Task: estimate the HLE17 result for B2 thallium(I) chloride (using the r2SCAN-rVV10 relaxed structure).
Answer: calculated band gap Eg 3.10 eV
Experimentally, it has a band gap of 3.2 eV (single crystal, luminescence excitation spectra).

Q: What does HSE06, corrected for spin-orbit coupling give for tetragonal Tl₄CdI₆ (space group P4/mnc)?
A: The calculated band gap Eg is 2.49 eV.
Measurements on Tl4CdI6 (P4/mnc) find a band gap of 2.8 eV (direct).

Q: What does PBE0 give for zircon-type cerium orthovanadate?
A: The elastic stiffness coefficient c33 is 308 GPa, the elastic stiffness coefficient c44 is 40.0 GPa and the elastic stiffness coefficient c66 is 9.3 GPa.

Task: estimate the PBE result for Li2MoO4 (space group R-3).
Answer: electronic contribution to the dielectric constant 2.82

Q: What does RPBE give for skutterudite CeOs₄P₁₂?
A: The elastic stiffness coefficient c33 is 329 GPa, the elastic stiffness coefficient c44 is 115 GPa and the elastic stiffness coefficient c66 is 115 GPa.

Q: What does B3LYP give for orthorhombic indium vanadate (InVO₄) (space group Cmcm)?
A: The shear modulus of a randomly oriented polycrystal is 45.0 GPa, the tensile modulus (isotropic) is 115 GPa, the isotropic Poisson's ratio is 0.278, the elastic stiffness coefficient c11 is 209 GPa, the elastic stiffness coefficient c12 is 68.8 GPa and the elastic stiffness coefficient c13 is 70.5 GPa.

Task: estimate the B3LYP result for monoclinic Na₆Si₃OS₈ (space group P2₁/c) (r²SCAN-relaxed geometry).
Answer: calculated lowest direct bandgap 5.03 eV

Q: What does r²SCAN+rVV10, Reuss's bound, as under hydrostatic pressure give for monoclinic CaSi₂O₅?
A: The bulk modulus K is 178 GPa.
As measured, it has a bulk modulus of 178.2 GPa (titanite structure, A2/a, isothermal, high-pressure phase, K' fixed at 4, high-pressure X-ray diffraction).

Q: What does PBE give for spinel disodium tungstate?
A: The unit cell dimension a is 9.247 Å.
Experimentally, Na2WO4 (Fd-3m) has a = 9.13 Å (spinel, 298 K).

Q: What does HISS give for pyrite-type ruthenium disulphide (space group Pa-3) (r²SCAN-relaxed geometry)?
A: The calculated lowest direct bandgap is 2.52 eV.
In the lab, it shows a smallest direct gap of 1.85 eV.

Q: What does r²SCAN give for triclinic NaYbP₂S₆ (space group P-1)?
A: The unit cell dimension a is 6.935 Å, the lattice parameter b is 7.127 Å, the unit-cell edge length c is 9.165 Å, the angle between the b and c axes is 86.99 °, the crystallographic angle β is 87.95 ° and the interaxial angle gamma is 88.47 °.

Task: estimate the optB86b-vdW result for tetragonal MnNi (space group P4/mmm).
Answer: formation energy per atom -0.17 eV atom⁻¹

Task: estimate the PBE+D3 result for tetragonal EuIrGe₃ (space group I4mm).
Answer: Eu spin moment 6.68 μB

Q: What does PET-OMat, harmonic, on a structure that the potential relaxed and DFT didn't give for Ba2CuTeO6 (space group C2/m) (remark: without LO-TO splitting)?
A: The highest optical phonon frequency at Γ is 635 1/cm.

Q: What does B3LYP give for lacunar spinel AlV₄S₈ (space group F-43m)?
A: The unit cell dimension a is 10.032 Å.
Experimentally, it has a = 9.656 Å (X-ray powder diffraction).

Task: estimate the optB88-vdW result for B2 ScIr (space group Pm-3m).
Answer: average volume per atom 16.7 Å^3/atom
Experimentally, it has a volume of 16.48 Å³/atom (diffraction).